Calculated properties

formula; space group; system; theory; remark; result; expt.
RbTl3Ga4Se4Te4; C222; -; HSE06@PBE; -; computed energy band gap 1.25 eV; -
alpha-PbO2-type tin dioxide; Pbcn; -; MACE-MPA-0 (machine-learned potential); -; average volume per atom 12.3 Å3/atom; SnO2 (P42/mnm): volume = 11.91 Å³/atom (diffraction)
palladium bromide; R-3m; -; r²SCAN; -; "D(E) averaged from about 0.2 eV below to about 0.2 eV above EF 1.696 states/eV per atom; mean Fermi speed 2.246 10⁵ m/s"; -
CoNiGe2Si2; R-3m; -; PET-OMat-S (machine-learned potential); -; bulk modulus K 140 GPa; -
ringwoodite (magnesium orthosilicate); -; -; HSE; -; computed energy band gap 6.81 eV; Mg2SiO4 (forsterite, olivine, Pnma): band gap = 8.8 eV (approximate)
ordered In0.5Al0.5Sb; R3m; -; DFT-LDA; -; ΔEf -0.10 eV/atom; -
NaGa4; I4/mmm; neutral V_Ga center (4-fold site), 25-site supercell, μ_Ga at the Ga-rich limit; PET-OMat-S (machine-learned potential); -; energy of formation 0.89 eV; -
Pd2SbHg; Fm-3m; neutral V_Sb center, 32-atom supercell, referenced to the pure elements; DFT-LDA; doubtful; energy of formation 1.23 eV; -
TiTaSi4; Amm2; neutral Ta_Ti center, 30-atom supercell, referenced to the pure elements; MACE-MPA-0 (machine-learned potential); -; energy of formation 0.63 eV; -
Cs4HFI2; Cmmm; -; GGA-PBE; -; "Voigt–Reuss–Hill shear modulus 4.65 GPa; VRH Young's modulus 11.93 GPa; frequency of the highest optical mode at Γ in the computed cell 610.4 cm^-1"; -
ScPb2TaO6; Amm2; In_Pb center, substitution level 1/8; r2SCAN+rVV10; -; "computed maximum gap around the Fermi energy 1.004 eV; computed HOMO-LUMO energy gap ΔEHL 0.826 eV"; -
GdYN2; P4/mmm; -; SevenNet-0 (machine-learned potential); -; lowest zone-centre optic mode frequency (negative when imaginary) 131.7 cm^-1; -